Simulation summary

Within r2SCAN+rVV10, the (110) surface of LiCd2AlTe4 (I-42m) (remark: about 0.4 eV less on a face of like energy) is found to have an IE (semilocal DFT) of 5.78 eV and a χ (semilocal DFT) of 3.53 eV. Within r2SCAN+rVV10, the (100) surface of Y2Sc2C3 (I213) (atoms: as cut) is found to have an IE (semilocal DFT) of 3.75 eV and a χ (semilocal DFT) of 2.95 eV. The (0001) surface of LuMgAl3Te3S4 (P-3m1) was studied in r2SCAN+rVV10 (remark: about 2.3 eV more on a face of like energy), where its IE (semilocal DFT) equals 5.22 eV and its χ (semilocal DFT) equals 3.05 eV. Within r2SCAN+rVV10, In3Al2F9(10-10) surface (P63/m) is found to have an IE (semilocal DFT) of 6.37 eV and a χ (semilocal DFT) of 2.20 eV. In the lab, Ga2O3 (β) shows an electron affinity of 4 eV (bulk). Ga2O3(0001) surface (P-3m1) was studied in r2SCAN+rVV10 (remark: the crystal distorts in a learned potential), where its IE (semilocal DFT) equals 8.78 eV and its χ (semilocal DFT) equals 7.83 eV. Bi2MgO6(0001) surface (P-31m) was studied in r2SCAN+rVV10, where its IE (semilocal DFT) equals 8.50 eV and its χ (semilocal DFT) equals 7.37 eV. RbYO2(0001) surface (P63/mmc) was studied in r2SCAN+rVV10, where its IE (semilocal DFT) equals 1.70 eV and its χ (semilocal DFT) equals -2.66 eV. PbF3(100) surface (Pmn21) was studied in r2SCAN+rVV10, where its IE (semilocal DFT) equals 8.72 eV and its χ (semilocal DFT) equals 6.47 eV. Within r2SCAN+rVV10, ZrTiMoO7(100) surface (P21/c) is found to have an IE (semilocal DFT) of 8.81 eV and a χ (semilocal DFT) of 5.90 eV. Within r2SCAN meta-GGA, the (10-14) surface of NaInS2 (R-3m) (against: water) is found to have an IE (semilocal DFT) of 5.71 eV and a χ (semilocal DFT) of 3.40 eV. Within r2SCAN+rVV10, Rb2WS4(10-1) surface (P21/m) (against: water) is found to have an IE (semilocal DFT) of 4.85 eV and a χ (semilocal DFT) of 2.53 eV. Within r2SCAN+rVV10, the (100) surface of TlNbO3 (P21/c) (against: water) is found to have an IE (semilocal DFT) of 5.20 eV and a χ (semilocal DFT) of 2.38 eV. Within r2SCAN+rVV10, the (001) surface of MgHgS2 (P-4m2) is found to have an IE (semilocal DFT) of 6.43 eV and a χ (semilocal DFT) of 5.48 eV. When AlAs (F-43m) is measured, the ionisation energy is 6 eV. When AlAs (zincblende, F-43m) is measured, the electron affinity is 3.5 eV (298 K). Within r2SCAN+rVV10, the (10-10) surface of wurtzite AlAs (P63mc) (against: CdTe) is found to have an IE (semilocal DFT) of 5.57 eV and a χ (semilocal DFT) of 3.48 eV. SrHf(BO3)2(10-12) surface (P-31c) was studied in r2SCAN+rVV10, where its IE (semilocal DFT) equals 7.36 eV and its χ (semilocal DFT) equals 1.60 eV. RbKSe2(11-20) surface (P-62m) was studied in r2SCAN+rVV10 (remark: from the mean of two faces 0.3 eV apart; about 0.9 eV more on a face of like energy), where its IE (semilocal DFT) equals 2.98 eV and its χ (semilocal DFT) equals 1.82 eV. Within r2SCAN+rVV10, the (001) surface of TlBi5B10O24 (P-1) is found to have an IE (semilocal DFT) of 8.35 eV and a χ (semilocal DFT) of 6.02 eV. Within r2SCAN+rVV10, the (010) surface of Ac7ZnGa3ThN12 (P-1) is found to have an IE (semilocal DFT) of 3.63 eV and a χ (semilocal DFT) of 1.45 eV. The (110) surface of BaCdSiSe4 (Ama2) (against: water) was studied in r2SCAN+rVV10, where its IE (semilocal DFT) equals 5.94 eV and its χ (semilocal DFT) equals 3.42 eV. Sr2Ni2ScO4Cl2F(010) surface (Cmcm) (against: Si) was studied in r2SCAN+rVV10, where its IE (semilocal DFT) equals 4.75 eV and its χ (semilocal DFT) equals 2.67 eV. Ba3H2Si2O6(01-15) surface (R-3m) (against: Si) was studied in r2SCAN+rVV10, where its IE (semilocal DFT) equals 5.73 eV and its χ (semilocal DFT) equals 0.87 eV. Cd(OH)Cl(0001) surface (P-3m1) was studied in r2SCAN+rVV10, where its IE (semilocal DFT) equals 8.24 eV and its χ (semilocal DFT) equals 5.68 eV. Experiment gives GaS (P63/mmc) an ionisation energy of 6.5 eV (ultraviolet photoemission in ultrahigh vacuum). β-GaS(0001) surface (P63/mmc) was studied in r2SCAN+rVV10, where its IE (semilocal DFT) equals 5.85 eV and its χ (semilocal DFT) equals 4.01 eV. Within r2SCAN+rVV10, LiMgCd3Zn3InS9(001) surface (Pm) is found to have an IE (semilocal DFT) of 6.80 eV and a χ (semilocal DFT) of 4.88 eV.